compound & space group & system & functional & remark & result & measured \\
\hline
monoclinic Nb$_4$AlN$_5$ & #12 & -3% equibiaxial strain in (100) & LAK & - & calculated band gap 0.00 eV & - \\
B2AsSb & R3m & - & r²SCAN & doubtful: it includes the strain energy of another functional's geometry & formation energy 0.18 eV per atom & - \\
monoclinic ordered In$_{0.4}$Ga$_{0.2}$Al$_{0.4}$P & #8 & lattice parameters set to In$_2$GaAl$_2$As$_5$ values & PBE+D3(BJ) & - & calculated band gap 0.96 eV & - \\
Ga3AlB2N6 & Cm & at 2.5 GPa & HSE06@PBE & - & calculated smallest direct gap 2.943 eV & - \\
Ni2GeSi & Pmn21 & +1% uniaxial strain along [010] & PET-OMat-S (machine-learned potential) & - & volume 12.9 Å³ per atom & - \\
rhombohedral AlGaO$_3$ & #155 & - & SevenNet-l3i5 (machine-learned potential) & - & formation energy -2.41 eV per atom & - \\
tetragonal ordered CuGa$_{0.5}$Al$_{0.5}$Te$_2$ & #82 & - & PET-MAD-S 1.6 (machine-learned potential) & - & volume 27.4 Å³ per atom & - \\
ordered FeS$_{0.5}$Te$_{0.5}$ & - & sheet, +2.4% in-plane uniaxial strain perpendicular to the shortest lattice vector & MACE-MPA-0 (machine-learned potential) & - & energy relative to the unstrained cell 2.173 meV/atom; uniaxial stress, positive in tension 0.846 N/m & - \\
Au2Bi & Fd-3m & at 1.5 GPa & PET-OMAD-S (machine-learned potential) & - & volume 20.6 Å³ per atom & Au2Bi (Fd-3m) at ambient pressure: volume = 20.87 Å³/atom (diffraction) \\
tetragonal KMgSb & #129 & - & GLLB-SC & doubtful & hole mass (harmonic mean over directions) 0.596 m_e & - \\
Hf3Si3As8 & C2 & - & r²SCAN & - & formation energy -0.33 eV per atom & - \\
trigonal tellurium & #152 & uniaxially strained by +1.5% along [1$\bar{1}$00] & PET-OMAD-S (machine-learned potential) & without LO-TO splitting & highest zone-center phonon frequency 126 cm⁻¹ & unstrained Te (crystalline tellurium, P3121): highest zone-centre phonon = 142 cm⁻¹ (Raman scattering) \\
monoclinic Zr$_2$TiN$_3$ & #12 & C2/m ordering, 50% unlike pairs & PBE & - & density of states within about 0.4 eV of the Fermi level 0.394 states/eV per atom; energy relative to the C2/m order with 44% unlike pairs 6.455 meV/atom & - \\
Ni3S4 & Fd-3m & -0.8% biaxial strain in the (001) plane & WC & - & density of states within about 0.4 eV of the Fermi level 0.564 states/eV per atom & - \\
YSc2InN4 & Pmmm & +3% biaxial strain in the (100) plane & PBEsol & doubtful & energy relative to the unstrained cell 26.53 meV/atom & - \\
monoclinic Bi$_3$V$_3$N$_8$ & #6 & - & PBE & - & shortest distance from Bi to its first shell of neighbours 2.200 Å; longest distance from Bi to its first shell of neighbours 2.324 Å & - \\